Computed values

Compound	Symmetry	System	Theory	Remark	Result	observed
BeGa2O4	P21/m	-	r²SCAN	-	energy of formation -2.29 eV per atom	-
La7RuPdTe2	Cm	neutral vacant La site (Va_La) (site 7 of 7), 33 atoms/cell	LDA	doubtful: the average over energy may be far from the value at the Fermi level itself, and can even change the other way	density of states within about 0.4 eV of the Fermi level 1.033 states/eV per atom	-
LiMnVO4	Cmcm	-	LDA	not the ground state	largest spin moment on one atom 4.238 μB	-
CoPtAl2	P4/mmm	(110)-oriented surface, d_slab = 6.4 Å	PET-OMat-S (machine-learned potential)	-	surface energy 1.35 J/m²	-
Nb4VSe8	P63/mmc	S-on-Se substitution (S_Se) (3-fold site), 1-in-16 replacement	PBEsol	-	substitution energy -0.42 eV	-
CuHFCl	R3m	-	r²SCAN+D3(BJ)-ATM	-	volume 16.9 Å³ per atom	-
Li2NbBiO6	R-3	-	PBEsol	without LO-TO splitting	top optical phonon 752 cm⁻¹	-
PtHgPb4	I422	(100) surface, 7.6 Å film	revPBE	doubtful: it includes the strain energy of another functional's geometry	surface energy 0.31 J/m²	-
ordered Sb2Se1.5Te1.5	P-1	Cl-on-Se substitution (Cl_Se) (6-fold site), 1-in-9 replacement	PBE+D3(BJ)	-	lattice constant a 4.215 Å; lattice constant b 7.048 Å; lattice constant c 10.05 Å; mean distance from the doped site to its 6 nearest neighbours 3.132 Å; change in volume per atom 1.118 %	-
TiTaNb2C4	P4mm	(110)-oriented surface, d_slab = 4.4 Å	PBEsol	-	work function 3.51 eV	-
BiP	R3m	(11-20)-oriented surface, d_slab = 8.1 Å	PBE+D3(BJ)	-	work function 3.74 eV	-
B1 PbTe	-	(001)-oriented surface, d_slab = 6.6 Å	RPBE	doubtful: it includes the strain energy of another functional's geometry	surface energy 0.04 J/m²	-
Ni2TlSe2	I4/mmm	(101)-oriented surface, d_slab = 11.0 Å	r²SCAN+rVV10	doubtful: it includes the strain energy of another functional's geometry	surface energy 0.59 J/m²	-
HfZr2N3	P-3m1	neutral C interstitial, 36-atom cell	PBE	-	density of states within about 0.4 eV of the Fermi level 0.313 states/eV per atom	-
half-Heusler NiMnSb	F-43m	-	SevenNet-l3i5 (machine-learned potential)	-	volume 17.1 Å³ per atom	volume 17.29 Å³/atom (diffraction)
half-Heusler ScNiSb	-	-	r²SCAN	-	volume 18.8 Å³ per atom	-